DFT results

With PET-OMat-S (machine-learned potential), we obtain for ordered Hf0.5Zr0.5N (P-6m2, hexagonal) (remark: without LO-TO splitting) a highest Γ-point phonon frequency of 626 cm-1. Calculations on a two-dimensional structure of PtSe2 (platinum selenide) with PET-MAD-S 1.6 (machine-learned potential) (remark: without LO-TO splitting) yield a highest Γ-point phonon frequency of 221 cm-1. With DFT-PBEsol, we obtain for FeB2 (iron boride) (Pnma, orthorhombic) (biaxial ε∥ = +2%, (010) plane) (remark: without LO-TO splitting) a highest Γ-point phonon frequency of 943 cm-1. With MACE-MPA-0 (machine-learned potential), we obtain for intermetallic Ni3Ag3Sn2 (R3m, rhombohedral) (remark: without LO-TO splitting) a highest Γ-point phonon frequency of 177 cm-1. Calculations on ordered Ge0.75Si0.25 (R3m, rhombohedral) (+1.2% [0001]/[11-20] shear strain) with DFT-PBE (remark: without LO-TO splitting) yield a highest Γ-point phonon frequency of 383 cm-1. Calculations on CoNiSi4 (P4/mmm) (-2% uniaxial strain along [001]) with DFT-PBE (remark: without LO-TO splitting) yield a highest Γ-point phonon frequency of 432 cm-1. Calculations on CNNaO (R3m, rhombohedral) (under uniaxial strain of +2.4% in the [0001] direction) with DFT-PBE (remark: without LO-TO splitting) yield a highest Γ-point phonon frequency of 2242 cm-1. With Stillinger-Weber (force field), we obtain for wurtzite GaN (P6_3mc, hexagonal) (under uniaxial strain of +2% in the [1-100] direction) (remark: without LO-TO splitting) a highest Γ-point phonon frequency of 861 cm-1. In experiments on unstrained GaN (P63mc), the highest zone-centre phonon is 692 cm⁻¹ (300 K, inelastic x-ray scattering).